| Formula | Space group | Case | Functional | Average volume per atom [Å3/atom] | measured |
|---|---|---|---|---|---|
| KReBr6 | R-3, no. 148 | biaxially strained by -1% in the (0001) plane | PET-OMat-S (machine-learned potential) | 36 | - |
| CrTa4NbB6 | P2/m | - | r²SCAN+rVV10 | 12 | - |
| hexagonal molybdenum phosphide | - | biaxially strained by -2% in the (11-20) plane | DFT-HSE06 | 14 | unstrained MoP (P-6m2): volume = 14.35 Å³/atom (diffraction) |
| Ga2SiGeO6 | P31m, no. 157 | - | SevenNet-0 (machine-learned potential) | 13 | - |
| HfNiSiAs | P4/nmm | - | MACE-MPA-0 (machine-learned potential) | 16 | - |
| MgBi2O4 | C2/m, no. 12 | 1.5 GPa | r²SCAN0+SOC | 14 | - |
| Ni2CuAl | P2/m, no. 10 | - | MACE-MPA-0 (machine-learned potential) | 12 | - |
| MoIrAu | P21/m, no. 11 | - | DFT-r2SCAN | 15 | - |